Computed values

| Crystal | Space group | System | Method | Calculated band gap [eV] | expt. |
|---|---|---|---|---|---|
| CoAuSn$_{4}$(11-20) surface | R-3m | thickness t = 13.4 Å | hybrid DFT (HSE06) | 0.0 | - |
| UB$_{12}$ (uranium dodecaboride) | Fm-3m | (0 0 1) slab, thickness t = 7.4 Å | HISS | 0.0 | bulk UB12 (Fm-3m): band gap 0 eV (a metal, no gap) |
| Sr2Rh | Fm-3m | (111) surface, 8.3 Å film | DFT (r2SCAN) | 0.0 | - |
| SrCaCu$_{2}$As$_{2}$ | P-3m1 | - | hybrid DFT (HSE06) | 0.6 | - |
| CoAl3 | P-3m1 | (11-20) surface, 8.4 Å film | BLYP | 0.0 | - |
| Pt$_{2}$Ni$_{3}$Sn$_{4}$(11-20) surface | P3m1 | thickness t = 4.2 Å | hybrid DFT (HSE06) | 0.0 | - |
| ZnWO4 | - | (001) film, about 8 Å thick ({101} on the underlying tetragonal axes), with Se for the outermost O | hybrid DFT (HSE06) | 0.7 | - |
| Cd$_{4}$OS$_{3}$ | Pmn2$_{1}$ | - | hybrid DFT (HSE06) | 1.8 | - |
| Au5Cu2 | C2/c | (001) surface, 10.8 Å film | DFT-PBEsol | 0.0 | - |
| CrAl$_{3}$ | - | (0001) surface slab, about 9 Å thick, with gallium in place of the outermost aluminum | PBEsol+DMFT | 0.0 | - |
| CrRh$_{5}$ | P-62m | - | LDA+SOC | 0.0 | - |
| SrPt$_{2}$Si(11-20) surface | P6$_{2}$22 | thickness t = 4.1 Å | HSE12s | 0.0 | - |
| K$_{4}$AuCuAs$_{2}$ | C2/m | - | DD-RSH-CAM | 2.1 | - |
| MnNiS$_{2}$O$_{8}$ | P-3m1 | - | hybrid DFT (HSE06) | 5.0 | - |
| TaCoNiSi$_{3}$(11-20) surface | R3m | thickness t = 3.9 Å | HSE12s | 0.0 | - |
| Hf$_{4}$AuZnC$_{2}$ | P-6m2 | - | HSE12s | 0.0 | - |
| Hf5Rh4Zn | P4/mmm | - | HISS | 0.0 | - |
| Ni2Ag2In5Bi | P3m1 | - | hybrid DFT (HSE06) | 0.0 | - |
| Pb5SSe3Te | Cm | - | DFT (LDA) | 0.3 | - |
| CuGeAsSe(11-20) surface | R3m | thickness t = 5.9 Å | DFT (r2SCAN) | 0.0 | - |
| Pb$_{4}$S$_{3}$Se(0 0 1) surface | Pmmn | thickness t = 16.8 Å | DFT-PBEsol | 0.6 | - |
| beta-plumbic oxide(0 0 1) surface | - | thickness t = 6.8 Å | hybrid DFT (HSE06) | 1.3 | bulk PbO2 (β, P42/mnm): optical gap 1.7 eV |
| La$_{2}$Cu$_{3}$Si(10-10) surface | P6$_{3}$/mmc | thickness t = 14.3 Å | vdW-DF-cx | 0.0 | - |
| Au6CuIn2 | P42/mnm | (001) surface, 8.0 Å film | DFT (r2SCAN) | 0.0 | - |
| Cd$_{2}$SSe | I4$_{1}$/amd | - | HISS | 1.0 | - |
| RhPtGe$_{2}$(1 0 0) surface | Pmn2$_{1}$ | thickness t = 9.1 Å | rev-vdW-DF2 | 0.0 | - |
| SrCa$_{3}$Ge$_{2}$(1 1 0) surface | Pmc2$_{1}$ | thickness t = 4.3 Å | HSEsol+SOC | 0.0 | - |
| BaPb$_{2}$Zr$_{3}$O$_{9}$ | C2 | - | hybrid DFT (HSE06) | 4.8 | - |
| Cu$_{2}$O$_{3}$ (copper sesquioxide) | Fdd2 | (0 1 0) slab, thickness t = 14.9 Å | HISS | 2.0 | - |
| SrPd$_{2}$Ge$_{2}$(1 0 0) surface | I4/mmm | thickness t = 8.7 Å | DFT-PBEsol | 0.0 | bulk SrPd2Ge2 (ThCr2Si2 type, I4/mmm): band gap 0 eV (a metal, no gap) |
| SrLaO$_{4}$(0 1 0) surface | Cm | thickness t = 8.1 Å | TASK | 0.0 | - |
| PbRu2O6 | P-31m | (11-20) surface, 10.5 Å film | HISS | 0.7 | - |